| Compound | Space group | Case | Theory | Remark | Result | experiment |
|---|---|---|---|---|---|---|
| Ni11Zn2O13 | Immm | - | r2SCAN+U | - | largest atomic moment 1.67 μB; magnetisation 0.00 T; lead of parallel spins over the best other order -95 meV per magnetic atom | - |
| AuNa23Si12O36 | P1 | - | HSE06 | - | calculated band gap 5.24 eV | - |
| Ca6N2Te3 (12-32) surface | R-3c | - | r2SCAN+rVV10 | - | surface energy 0.85 J/m2 | - |
| RhGe | P21/c | - | r2SCAN | - | net moment 0.00 μB/atom | - |
| PdNi5 | Cmmm | - | r2SCAN | - | density 9.77 g/cm³; energy above competing phases 33 meV/atom; cohesive energy 4.53 eV/atom; states at Fermi level 1.23 per eV per atom | - |
| TcMn15N16 | Im-3m | - | r2SCAN | - | density 6.43 g/cm³; energy above competing phases 28 meV/atom; cohesive energy 4.64 eV/atom; states at Fermi level 0.30 per eV per atom | - |
| ordered In0.5Ga0.5HfSe3 | P3m1 | - | r2SCAN+rVV10 | - | net moment 0.00 μB/atom | - |
| ZrSb2 | Pnma | - | r2SCAN | - | density 7.62 g/cm³; energy above competing phases 8 meV/atom; states at Fermi level 0.18 per eV per atom | - |
| Mg6K5CsF18 | C2/m | - | r2SCAN+rVV10 | - | energy of formation -3.60 eV/atom | - |
| Sr2NiRuO6 | P4/mbm | - | r2SCAN | - | volume 11.6 Å³/atom | - |
| TcSn7AlAg15Se8S16 | P1 | - | r2SCAN+rVV10 | - | net moment 0.00 μB/atom | - |
| Ir3Ru2B3 (0001) surface | P-6m2 | - | r2SCAN | - | surface energy 2.50 J/m2 | - |
| TlGaSe2 | P-4m2 | - | HSE06 | - | calculated band gap 0.42 eV | TlGaSe2 (C2/c): band gap 1.93 eV |
| FeKSi4O10 | P21212 | - | r2SCAN+U | - | energy of formation -2.78 eV/atom | - |
| ordered In0.5Ga0.5N | P3m1 | - | HSE06 | - | calculated band gap 1.14 eV | In0.5Ga0.5N (alloy, wurtzite, P63mc): band gap 1.75 eV (film, 295 K, optical absorption) |
| CsBO2 (01-12) surface | R-3c | - | r2SCAN+rVV10 | - | surface energy 0.30 J/m2 | - |
| BiPtBa | F-43m | - | r2SCAN+rVV10 | the magnetic order is undecided | net moment 0.16 μB/atom | - |
| VO(HCO2)2 | P4212 | - | r2SCAN+U+rVV10 | the magnetic order is undecided | largest atomic moment 0.73 μB; magnetisation 0.09 T; lead of parallel spins over the best other order 0.0 meV per magnetic atom | - |
| PtZrGe (210) surface | Pnma | - | r2SCAN | - | work function 4.35 eV | - |
| Zr6BaC3O6 | P-31m | - | PBEsol | - | bulk modulus 117 GPa | - |
| Ir2CaO4 | Fd-3m | - | r2SCAN | - | net moment 0.00 μB/atom | - |
| Zr8BiTe15 (001) surface | Cm | slab: large | r2SCAN | - | adsorption energy of H by r2SCAN 0.09 eV; adsorption energy of N by r2SCAN -1.46 eV; adsorption energy of H less that of N by r2SCAN 1.55 eV | - |
| YLa3Si4O13 (01-1) surface | P-1 | - | r2SCAN | - | surface energy 1.04 J/m2 | - |
| CdIn2SnN4 | Pmn21 | - | r2SCAN+rVV10 | - | net moment 0.00 μB/atom | - |
| Ni7V2 | C2/m | - | r2SCAN | - | energy of formation -0.18 eV/atom | - |
| FeY2LiO6 | P21/c | - | r2SCAN+rVV10 | - | energy of formation -2.85 eV/atom | - |
| In18TlSb5S36 | Pm | - | HSEsol | - | volume 23.0 Å³/atom | - |
| chalcopyrite CuBSe2 | - | phosphorus replacing selenium | the study of a defect (r2SCAN, against HSE06's band edges) | - | defect's formation energy in mid-gap, under the growth that favours it 0.41 eV | - |
| Cd2P2Se6 | C2/c | - | r2SCAN+rVV10 | - | energy of formation -0.36 eV/atom | - |
| Si2S3 | P-31m | - | r2SCAN+rVV10 | - | shear modulus 13 GPa; Young's modulus 33 GPa | - |
| ordered In0.25Ga0.75BO3 | R32 | - | r2SCAN+rVV10 | - | energy of formation -2.35 eV/atom | - |
| ordered KBiTe0.8S1.2 | P-1 | - | r2SCAN+rVV10 | - | energy of formation -0.83 eV/atom | - |